Crystal & Symmetry & Theory & Result & lab value \\
\hline
KIrCdH₆ & F4̄3m & r2SCAN meta-GGA & calculated minimum direct band gap 0.71 eV & - \\
NaCrGeS₄ & Pm & r2SCAN meta-GGA & atomic volume 20.6 Å³ per atom & - \\
CsSrH3 & Pm-3m & the Bethe-Salpeter equation (on r2SCAN's bands) & E_b^BSE (lowest singlet exciton) 0.645 eV; E(first bright exciton) − E(S_1) 36 meV; first bright exciton's total oscillator strength 5.48 per nm³; oscillator strength of the first bright exciton along its strongest polarization direction 5.5 per nm³; E(S_1) − E(T_1) 368.4 meV & - \\
CaAu₃P₂ & P6₃/mmc & r2SCAN+rVV10, from the optical spectrum & free-carrier plasma frequency ω_p 3.98 eV & - \\
KCl3 & P4/mmm & r2SCAN+rVV10 & net spin moment 0.00 μB/atom & - \\
Na₂CuTaO₄ & P2/c & r2SCAN meta-GGA & calculated energy gap 2.66 eV & - \\
Zn3WN4 & I-42m & a calculation of effective masses (r2SCAN on LDA's structure, without spin-orbit coupling) & effective hole mass m_h* along the direction of smallest mass 1.15 mₑ; m_h* along the heaviest direction 1.75 mₑ; density of states effective mass of holes m_dh 4.09 mₑ; vertical energy spacing from the valence band edge to the next band below 1.11 eV; minimum energy spacing between the highest and second-highest valence bands near the band edge 0.16 eV; mean effective mass m* of the heavier charge carrier 1.30 mₑ & - \\
NaCu₄S₃ & Cmcm & PBE, from the Fermi surface & average plasma frequency ω_p 2.17 eV & - \\
α-BaCu₂Se₂ & - & r2SCAN meta-GGA & formation energy -1.05 eV per atom & - \\
CaY₃Pd₄ & Im3̄m & r2SCAN meta-GGA & calculated energy gap 0.00 eV & - \\
Li2BaSi & Pmmn & r2SCAN meta-GGA & atomic volume 24.7 Å³ per atom & volume = 25.00 Å³/atom (diffraction) \\
SrSiO₂(OH)₂ & Fdd2 & r2SCAN meta-GGA & formation energy -2.43 eV per atom & - \\
Na₃Ba₅Pt & I4mm & isotropic Eliashberg theory in PBEsol & isotropic Eliashberg T_c 0.0 K & - \\
BaCaAs & I4/mmm & r2SCAN+rVV10 & formation energy -1.18 eV per atom & - \\
RbScO₂ & R3̄m & r2SCAN meta-GGA & ρ_calc 4.60 g cm⁻³; formation energy with respect to competing phases -24 meV/atom; cohesive energy 5.55 eV per atom & - \\
ordered Cs₀.₅Rb₀.₅Br₂.₅Cl₀.₅ & Pmn2₁ & r2SCAN+rVV10 & calculated energy gap 2.47 eV & - \\
layered Li₂MnO₃ & - & r2SCAN+U & atomic volume 8.2 Å³ per atom & volume = 8.24 Å³/atom (diffraction) \\
BaCdSiTe₄ & I4̄ & r2SCAN+rVV10 & formation energy -0.80 eV per atom & - \\
ordered Rb₀.₅Na₀.₅TaO₃ & C2/m & DD-r2SCANH with spin-orbit coupling & calculated energy gap 6.54 eV & - \\
MgBeF₄ & I4̄ & r2SCAN meta-GGA & formation energy -3.56 eV per atom & - \\
OsRhIr6 & Fm-3m & time-dependent LDA & energy of the dominant peak in the electron energy-loss spectrum from time-dependent DFT 33.1 eV & - \\
Li₂InSi & F4̄3m & r2SCAN meta-GGA & maximum zone-center phonon frequency without the nonanalytic correction 296 cm^-1; minimum optical vibrational frequency 112 cm^-1; root-mean-square vibrational frequency 186 cm^-1 & - \\
KSbCl₂F₂ & P2₁/m & r2SCAN meta-GGA & ρ_calc 3.14 g cm⁻³; formation energy with respect to competing phases 22 meV/atom; cohesive energy 3.39 eV per atom & - \\
Ba₂CaNbO₅(OH) & Cm & r2SCAN meta-GGA & ρ_calc 5.34 g cm⁻³; cohesive energy 5.82 eV per atom & - \\